First-principles data

Calculations on NaBa2ReN4 [P21/m, No. 11] with DFT (r2SCAN) yield a r²SCAN energy gap without spin-orbit interaction of 2.55 eV.
Calculations on KSbTe2S6 [R3, No. 146] with DFT (r2SCAN) yield a r²SCAN energy gap without spin-orbit interaction of 1.26 eV.
Calculations on LaAuOS [Cmme, No. 67] with DFT (r2SCAN) yield a r²SCAN energy gap without spin-orbit interaction of 1.25 eV.
Calculations on KSb(SO4)2 [P21/c] with DFT (r2SCAN) yield a r²SCAN energy gap without spin-orbit interaction of 4.88 eV.
With DFT (r2SCAN), we obtain for C11H13NO2 [C2, No. 5] a r²SCAN energy gap without spin-orbit interaction of 3.24 eV.
Calculations on Ba2NCl [R-3m] with DFT (r2SCAN) yield a r²SCAN energy gap without spin-orbit interaction of 1.21 eV.
Calculations on ScNb3Se6 [P63/mcm, No. 193] with DFT (r2SCAN) yield a r²SCAN energy gap without spin-orbit interaction of 0.16 eV.
With DFT (r2SCAN), we obtain for Ba3VBS7 [Pnma, No. 62] a r²SCAN energy gap without spin-orbit interaction of 1.47 eV.
With DFT (r2SCAN), we obtain for Sr4SCl6 [P42/nmc, No. 137] a r²SCAN energy gap without spin-orbit interaction of 4.67 eV.
Calculations on lead monotelluride [P63/mmc, No. 194] with DFT (r2SCAN) yield a r²SCAN energy gap without spin-orbit interaction of 1.33 eV. As measured, PbTe (rock salt, Fm-3m) has a band gap of 0.19 eV (4 K, earlier experiment).
Calculations on PdSiTe3 [C2/m, No. 12] with DFT (r2SCAN) yield a r²SCAN energy gap without spin-orbit interaction of 0.81 eV.
Calculations on ZnIn3AsSe4 [P1, No. 1] with DFT (r2SCAN) yield a r²SCAN energy gap without spin-orbit interaction of 1.28 eV.
Calculations on SrMg2P2 [P-3m1] with DFT (r2SCAN) yield a r²SCAN energy gap without spin-orbit interaction of 1.81 eV.
Calculations on BaAlBO4 [Cm, No. 8] with DFT (r2SCAN) yield a r²SCAN energy gap without spin-orbit interaction of 4.93 eV.
With DFT (r2SCAN), we obtain for BaPdF6 [R-3] a r²SCAN energy gap without spin-orbit interaction of 2.68 eV.
Calculations on Th2TiN4 [Cmce] with DFT (r2SCAN) yield a r²SCAN energy gap without spin-orbit interaction of 0.58 eV.
Calculations on Sr2Cu2ZrS5 [C2/m, No. 12] with DFT (r2SCAN) yield a r²SCAN energy gap without spin-orbit interaction of 0.29 eV.
Calculations on Rb5ICl4 [C2/m, No. 12] with DFT (r2SCAN) yield a r²SCAN energy gap without spin-orbit interaction of 4.54 eV.
With DFT (r2SCAN), we obtain for C18H16N2O [P-1, No. 2] a r²SCAN energy gap without spin-orbit interaction of 2.16 eV.
With DFT (r2SCAN), we obtain for BaZr(AsO4)2 [P-3] a r²SCAN energy gap without spin-orbit interaction of 4.84 eV.
Calculations on K3Y3TiS8 [R-3m] with DFT (r2SCAN) yield a r²SCAN energy gap without spin-orbit interaction of 1.54 eV.
With DFT (r2SCAN), we obtain for NaSrTaS4 [P21/m, No. 11] a r²SCAN energy gap without spin-orbit interaction of 2.57 eV.
With DFT (r2SCAN), we obtain for KLu(CO3)2 [C2/c, No. 15] a r²SCAN energy gap without spin-orbit interaction of 5.11 eV.
Calculations on lutetium carbodiimide [R-3c, No. 167] with DFT (r2SCAN) yield a r²SCAN energy gap without spin-orbit interaction of 4.51 eV.
With DFT (r2SCAN), we obtain for BaAu2Te2 [I41/amd] a r²SCAN energy gap without spin-orbit interaction of 1.30 eV.
With DFT (r2SCAN), we obtain for NaTl2AlF6 [R-3m, No. 166] a r²SCAN energy gap without spin-orbit interaction of 5.21 eV.
Calculations on diyttrium trisulfate [R-3c, No. 167] with DFT (r2SCAN) yield a r²SCAN energy gap without spin-orbit interaction of 6.58 eV.
Calculations on NaLi6SbO6 [R-3m, No. 166] with DFT (r2SCAN) yield a r²SCAN energy gap without spin-orbit interaction of 3.68 eV.
With DFT (r2SCAN), we obtain for Ba(ClO3)2·H2O [C2/c] a r²SCAN energy gap without spin-orbit interaction of 5.81 eV.
Calculations on CsPbVO4 [P21/m, No. 11] with DFT (r2SCAN) yield a r²SCAN energy gap without spin-orbit interaction of 3.88 eV.
With DFT (r2SCAN), we obtain for BaSrMgAs2 [Cmc21, No. 36] a r²SCAN energy gap without spin-orbit interaction of 1.28 eV.
Calculations on CaZrV2O8 [I-4m2, No. 119] with DFT (r2SCAN) yield a r²SCAN energy gap without spin-orbit interaction of 2.89 eV.